DFT-LDA gives the Li-Rh-Al compound LiRhAl<sub>2</sub> (Fm-3m) a softest optical mode frequency at q = 0 (negative if unstable) of 215.3 1/cm. DFT (PBE) gives zinc-blende GaAs (F-43m) (at 1.5 GPa) a calculated E<sub>g</sub> of 0.23 eV. Experiment gives GaAs (zincblende, F-43m) at ambient pressure a band gap of 1.43 eV. r2SCAN meta-GGA gives rock-salt NbC (Fm-3m) (at 10 GPa) a N(E) within ~0.2 eV of E<sub>F</sub> of 0.341 states/eV per atom, an average band velocity magnitude at E<sub>F</sub> of 8.645 10⁵ m/s, an intraband plasma frequency ω<sub>p</sub> (isotropic average) of 7.840 eV and an orientation-averaged ρλ product of 7.011 10⁻¹⁶ Ω m². SCAN predicts that 2H-SiC (P6<sub>3</sub>mc) has an atomic volume of 10.3 A^3/atom. Experimentally, it has a volume of 10.34 Å³/atom (diffraction).